PBEsol run on AuCuCe₂O₂S₂ [P2₁/m, no. 11], using the Ce₂CuAgO₂S₂ cell parameters finished: total magnetic moment per atom = 0.2 Bohr magnetons per atom
r2SCAN run on GaInMo₂O₈ [Imm2, no. 44], +4.5% shear deformation between [001] and [010] finished: total magnetic moment per atom = 0.2 Bohr magnetons per atom
AM05 run on CoMo₂W [R3̄m, no. 166] finished: total magnetic moment per atom = 0.2 Bohr magnetons per atom
rev-vdW-DF2+SOC run on YCo [P63/mmc], on the lattice of YRu finished: total magnetic moment per atom = 0.3 Bohr magnetons per atom; vs observed: YCo (amorphous): saturation moment per atom 0.3 μB (film, 4.2 K)
PBEsol run on MgCr2Pd9 [I4/mmm] (remark: not the ground state) finished: total magnetic moment per atom = 0.4 Bohr magnetons per atom
HSE06 run on BiRuCeO [P4/nmm, no. 129] finished: total magnetic moment per atom = 0.3 Bohr magnetons per atom
v2-sregTM run on L10 PtCo finished: total magnetic moment per atom = 1.1 Bohr magnetons per atom; vs observed: net moment 1.2 μB/atom
WC run on AlAuTi₂ [I4/mmm, no. 139], using the Hf₂AuAl cell parameters finished: total magnetic moment per atom = 0.4 Bohr magnetons per atom
r2SCAN run on Ga₂ZnIr₂Co₂Cr [P4mm, no. 99] finished: total magnetic moment per atom = 0.4 Bohr magnetons per atom
HSE06 run on TaFe4Au [F-43m] finished: total magnetic moment per atom = 1.7 Bohr magnetons per atom
PBEsol+SOC run on MnCu14Al [P4/mmm] finished: total magnetic moment per atom = 0.3 Bohr magnetons per atom
r2SCAN+D3(BJ)-ATM run on Ag₂Cu₂Rh₃ [Amm2, no. 38] finished: total magnetic moment per atom = 0.1 Bohr magnetons per atom
LDA run on IrRh2Fe3Pd2 [Fmmm] finished: total magnetic moment per atom = 1.3 Bohr magnetons per atom
r2SCAN run on alpha-MnMoO4-type VCrO₄, at 1.5 GPa finished: total magnetic moment per atom = 0.5 Bohr magnetons per atom
BLYP+U run on PuI₃, two-dimensional (2D) nanosheet finished: total magnetic moment per atom = 1.3 Bohr magnetons per atom
r2SCAN run on Al₅Ni₄Co [P3m1, no. 156], at 4 GPa finished: total magnetic moment per atom = 0.2 Bohr magnetons per atom
PBEsol run on Pt₄Co [R3̄m, no. 166], 120° spiral spin structure finished: total magnetic moment per atom = 0.0 Bohr magnetons per atom
r2SCAN run on In₃CuMn₂ [P4/mmm, no. 123] finished: total magnetic moment per atom = 1.2 Bohr magnetons per atom
TASK run on MgNiSn2O6 [R3], spins ferromagnetic finished: total magnetic moment per atom = 0.2 Bohr magnetons per atom
HSE06 run on Ag₃CrSe₄ [P4̄3m, no. 215] finished: total magnetic moment per atom = 0.2 Bohr magnetons per atom
LDA (VWN) run on Pt₂FeMn₃ [P4/mmm, no. 123] finished: total magnetic moment per atom = 1.8 Bohr magnetons per atom
WC run on Ruddlesden–Popper V₂Sr₃O₇ [I4/mmm, no. 139], uniaxially strained by +3.6% along [100] finished: total magnetic moment per atom = 0.1 Bohr magnetons per atom
PBEsol run on YbMn2Ge2 [I4/mmm], +1.6% biaxial strain in the (001) plane, other dimensions held (remark: not the ground state; 4f moments left out) finished: total magnetic moment per atom = 0.8 Bohr magnetons per atom
PBEsol+SOC run on GaCuDy₂ [P4/mmm, no. 123], uniaxially strained by -0.75% along [001] (remark: not the ground state) finished: total magnetic moment per atom = 2.3 Bohr magnetons per atom